Simulation summary

[GGA-PBEsol] monoclinic ordered SnS0.5Se0.25Te0.25 in Cm (remark: without LO-TO splitting): highest phonon wavenumber at q = 0 (without LO–TO splitting) = 191 cm⁻¹
[MACE-MPA-0 (machine-learned potential)] In2Ga3Sb3As2 in R3m (remark: without LO-TO splitting): highest phonon wavenumber at q = 0 (without LO–TO splitting) = 222 cm⁻¹
[r²SCAN] orthorhombic AgAlO2, -1.2% biaxial strain in the (001) plane (remark: without LO-TO splitting): highest phonon wavenumber at q = 0 (without LO–TO splitting) = 876 cm⁻¹; vs expt.: unstrained AgAlO2 (3-layer polytype, R-3m): highest zone-centre phonon 711 cm⁻¹ (powder, Raman)
[GGA-PBEsol] zinc-blende MgSe, +2.4% biaxial strain in the (001) plane (remark: without LO-TO splitting): highest phonon wavenumber at q = 0 (without LO–TO splitting) = 270 cm⁻¹
[r2SCAN+D3(BJ)] tetragonal ordered Si0.5Ge0.5S2 in I4_1/a (remark: without LO-TO splitting): highest phonon wavenumber at q = 0 (without LO–TO splitting) = 596 cm⁻¹
[r²SCAN] sphalerite ZnSe, at 1 GPa (remark: without LO-TO splitting): highest phonon wavenumber at q = 0 (without LO–TO splitting) = 210 cm⁻¹; vs expt.: ZnSe (zinc blende, F-43m) at ambient pressure: highest zone-centre phonon 205 cm⁻¹ (powder, 300 K, Raman scattering)
[BEEF-vdW] trigonal CaZnO2 in P3_121 (remark: without LO-TO splitting): highest phonon wavenumber at q = 0 (without LO–TO splitting) = 573 cm⁻¹
[PET-OMAD-S (machine-learned potential)] trigonal GaIn2Sb3 in P3m1 (remark: without LO-TO splitting): highest phonon wavenumber at q = 0 (without LO–TO splitting) = 201 cm⁻¹
[SevenNet-l3i5 (machine-learned potential)] tetragonal Ag2MnSnSe4 in I-42m (remark: without LO-TO splitting): highest phonon wavenumber at q = 0 (without LO–TO splitting) = 207 cm⁻¹
[GGA-PBEsol] cubic TaNi3 in Pm-3n (remark: without LO-TO splitting): highest phonon wavenumber at q = 0 (without LO–TO splitting) = 377 cm⁻¹
[PET-OMat-S (machine-learned potential)] rhombohedral Co3PdGeSi3 in R3 (remark: without LO-TO splitting): highest phonon wavenumber at q = 0 (without LO–TO splitting) = 381 cm⁻¹
[PET-MAD-S 1.6 (machine-learned potential)] Ba2Zn4Bi3P in C222, +1.5% biaxial strain in the (001) plane (remark: doubtful: it relaxed to a cell whose proportions differ from the given one's by over 8%; without LO-TO splitting): highest phonon wavenumber at q = 0 (without LO–TO splitting) = 206 cm⁻¹
[GGA-PBEsol] monoclinic Cs3KRb2Au3Br3 in Cm (remark: without LO-TO splitting): highest phonon wavenumber at q = 0 (without LO–TO splitting) = 100 cm⁻¹
[r2SCAN+D3(BJ)] orthorhombic As2S3 in Pnma (remark: without LO-TO splitting): highest phonon wavenumber at q = 0 (without LO–TO splitting) = 403 cm⁻¹
[r²SCAN] monoclinic LaAlSeS in Pm, -1.6% biaxial strain in the (001) plane (remark: without LO-TO splitting): highest phonon wavenumber at q = 0 (without LO–TO splitting) = 330 cm⁻¹
[HSE] ε-TiO, +4.5% biaxial strain in the (0001) plane (remark: without LO-TO splitting): highest phonon wavenumber at q = 0 (without LO–TO splitting) = 538 cm⁻¹
[GGA-PBEsol] monoclinic ordered InGaS2.5Se0.5 in C2, -4.5% uniaxial strain along [100], other dimensions held (remark: without LO-TO splitting): highest phonon wavenumber at q = 0 (without LO–TO splitting) = 375 cm⁻¹
[r²SCAN] hexagonal TiCoSi in P-62m, +2.4% uniaxial strain along [11-20], other dimensions held (remark: without LO-TO splitting): highest phonon wavenumber at q = 0 (without LO–TO splitting) = 442 cm⁻¹
[r2SCAN+rVV10] NiC2N2SeS in Cm, +3% uniaxial strain along [010] (remark: without LO-TO splitting): highest phonon wavenumber at q = 0 (without LO–TO splitting) = 2195 cm⁻¹
[GGA-PBEsol] VNb2Mo5 in I4/mmm (remark: without LO-TO splitting): highest phonon wavenumber at q = 0 (without LO–TO splitting) = 278 cm⁻¹
[r²SCAN] wurtzite BeSe in P63mc (remark: without LO-TO splitting): highest phonon wavenumber at q = 0 (without LO–TO splitting) = 560 cm⁻¹; vs expt.: BeSe (F-43m): highest zone-centre phonon 501 cm⁻¹ (film, Raman scattering)
[MACE-MPA-0 (machine-learned potential)] ZrNi2In in P63/mmc (remark: without LO-TO splitting): highest phonon wavenumber at q = 0 (without LO–TO splitting) = 212 cm⁻¹
[GGA-PBEsol] cubic Ni5Al3 in Im-3m (remark: without LO-TO splitting): highest phonon wavenumber at q = 0 (without LO–TO splitting) = 383 cm⁻¹
[HSE] monoclinic Y2Se3 in C2/m, -1.5% biaxial strain in the (001) plane (remark: without LO-TO splitting): highest phonon wavenumber at q = 0 (without LO–TO splitting) = 232 cm⁻¹
[GGA-PBEsol] monoclinic ordered Cs0.4Li0.6I in C2/m, at 6 GPa (remark: without LO-TO splitting): highest phonon wavenumber at q = 0 (without LO–TO splitting) = 410 cm⁻¹
[rVV10] trigonal TiPtSSe3 in P3m1 (remark: without LO-TO splitting): highest phonon wavenumber at q = 0 (without LO–TO splitting) = 297 cm⁻¹
[GGA-PBEsol] PbCdSnSe3 in P3m1, on the lattice of PbCdSnS3 (remark: without LO-TO splitting): highest phonon wavenumber at q = 0 (without LO–TO splitting) = 183 cm⁻¹
[PET-OMAD-S (machine-learned potential)] orthorhombic RbCd3ZnPAs2 in Pmm2 (remark: without LO-TO splitting): highest phonon wavenumber at q = 0 (without LO–TO splitting) = 249 cm⁻¹
[r²SCAN] orthorhombic BaLu2O4 in Cmcm (remark: without LO-TO splitting): highest phonon wavenumber at q = 0 (without LO–TO splitting) = 599 cm⁻¹
[HSE06+D3(BJ)] N3SO2F in Cc, at 1 GPa (remark: without LO-TO splitting): highest phonon wavenumber at q = 0 (without LO–TO splitting) = 2363 cm⁻¹
[PET-OMat-S (machine-learned potential)] Y10CuAu in I4/mmm, on the lattice of La10CuAu (remark: without LO-TO splitting): highest phonon wavenumber at q = 0 (without LO–TO splitting) = 127 cm⁻¹
[PET-OMat-S (machine-learned potential)] trigonal Ca2DyS3 in P-3m1 (remark: without LO-TO splitting): highest phonon wavenumber at q = 0 (without LO–TO splitting) = 298 cm⁻¹